DFT results

Formula; Symmetry; Case; Functional; Remark; Result; experiment
InAgS2; I4/mcm; -; r2SCAN meta-GGA; doubtful; harmonic mean of the directional hole effective masses 2.116 m_e; -
Fe2Co3Ni3; P-4m2; -1% biaxial strain in the (001) plane; DFT (PBE); -; V/N 11.0 Å³ per atom; -
Fe18Mn4MoB6; F-43m; -; DFT (PBE); -; maximum spin magnetic moment on a single atom 2.390 Bohr magnetons; -
In2CdSiO6; P4/mmm; -; DFT-LDA; -; E_form -1.19 eV/atom; -
Sc2Sb2SeTe5; Cm; -; DFT (PBEsol); -; average Sc-site bond length (6 nearest neighbors) 2.917 Å; -
Ag3Li2; I4/mmm; biaxial ε_∥ = +0.8%, (001) plane; DFT (PBEsol); doubtful: the k-mesh, or the interpolation on it, may be too coarse; density of states within about 0.2 eV of the Fermi energy 0.284 states/eV per atom; -
AlGaIn2N4; Cm; -1% uniaxial deformation along [100]; HSE06@PBE; -; calculated bandgap energy 1.78 eV; -
MoWN2Cl2; P-6m2; at 5 gigapascals; DFT (PBE); -; density of states within about 0.2 eV of the Fermi energy 0.670 states/eV per atom; -
cubic MoSrO3; -; -; PET-OMat-S (machine-learned potential); -; lowest zone-centre optic mode frequency (negative when imaginary) 77.54 1/cm; -
Sn2Si4C3Ge3; P3m1; -; PET-OMAD-S (machine-learned potential); -; "G_Hill 54.88 GPa; VRH Young's modulus 139.5 GPa; C11 173.2 GPa; C12 65.02 GPa; C13 52.32 GPa; C33 232.7 GPa"; -
BiSbTe3; -; freestanding sheet; DFT-LDA; -; electron affinity χ 4.78 eV; -
ordered Ge2.5Sn0.5N4; Pm; -; DFT (PBEsol); -; CBM effective mass 0.21 m_e; -
Hf3Zr5N8; P-6m2; P-6m2 order with 38% unlike pairs; r2SCAN meta-GGA; -; E_form -1.96 eV/atom; -
ordered Cd0.5Hg0.5S; Pmn21; -; PBE0; -; calculated direct band gap 1.728 eV; -
Sn2NiCo3; Amm2; -; TPSS; doubtful: it includes the strain energy of another functional's geometry; E_form 0.06 eV/atom; -
SrTiO3; Amm2; -1.5% uniaxial strain along [001]; B3LYP; -; calculated direct band gap 4.241 eV; unstrained SrTiO3 (cubic perovskite, Pm-3m): smallest direct gap = 3.75 eV (Γ-Γ)
TeSO6; R-3; at 1.5 gigapascals; DFT (PBEsol); -; static dielectric constant κ 20.8; -
Tc2ThSi2; I4/mmm; (001) plane strained biaxially by +1.6%, remaining dimensions unchanged; DFT (PBEsol); doubtful; strain-induced change in total energy 9.239 meV per atom; -
Sn2Ba3; P43212; -0.5% uniaxial deformation along [001]; PBE+D3(BJ); doubtful: the k-points may have missed a band edge, or a crossing of bands; CBM effective mass 1.33 m_e; -
GeHf2N4; Pm; -; DFT (PBE); -; calculated direct band gap 1.325 eV; -
TaLiO3; Cmcm; -; TPSS; doubtful: it includes the strain energy of another functional's geometry; E_form -2.53 eV/atom; TaLiO3 (hexagonal, R3c): formation enthalpy = -1419.2 kJ/mol (298 K)
Cd4SSe2Te; Pmm2; -1% uniaxial strain along [010]; HSE06 hybrid DFT; -; calculated bandgap energy 1.11 eV; -
TiSiC2; Cm; at 4 gigapascals; DFT (PBE); -; harmonic mean of the directional hole effective masses 0.820 m_e; -
Sb16Te3; R-3m; biaxial ε_∥ = +3%, (0001) plane; PBE+D3(BJ); -; V/N 31.0 Å³ per atom; -
CdAg2; I4/mmm; (001) plane strained biaxially by +1.5%, remaining dimensions unchanged; DFT (PBEsol); -; lowest zone-centre optic mode frequency (negative when imaginary) 115.9 1/cm; -
rokühnite (H4FeO2Cl2); -; biaxial ε_∥ = +1.5%, (010) plane; DFT (PBEsol); -; "unit-cell parameter a 7.610 Å; lattice parameter b 8.274 Å; c-axis length 3.505 Å; density ρ 2.487 g/cc; avg. NN distance r_NN 1.360 Å; shortest Cl–neighbor distance in the first coordination shell 2.137 Å"; "H4FeO2Cl2 (C2/m): a = 7.352, b = 8.561, c = 3.637 Å (298 K, X-ray powder diffraction, on the paper's own axes); unstrained H4FeO2Cl2 (C2/m): density = 2.358 g/cm³"
SnCaO2; -; freestanding sheet, both in-plane lattice constants changed by -1.6%; HSE06@PBE; -; calculated direct band gap 2.785 eV; -
ZnPbS2; R3m; -; PET-MAD-S 1.6 (machine-learned potential); -; lowest zone-centre optic mode frequency (negative when imaginary) -41.62 1/cm; -
LaAl4; I4/mmm; -; PET-MAD-S 1.6 (machine-learned potential); -; V/N 21.0 Å³ per atom; -
TiHf2N3; P-3m1; -; SevenNet-l3i5 (machine-learned potential); -; V/N 11.0 Å³ per atom; -
AlGaIn4Sb6; Cm; -; DFT (PBEsol); -; E_form -0.08 eV/atom; -
Cu2Ag3Cl5; C2/m; (010) plane strained biaxially by -3%, remaining dimensions unchanged; SevenNet-l3i5 (machine-learned potential); -; "strain-induced change in total energy 4.777 meV per atom; ⟨σ_∥⟩ (tension positive) -1.207 GPa"; -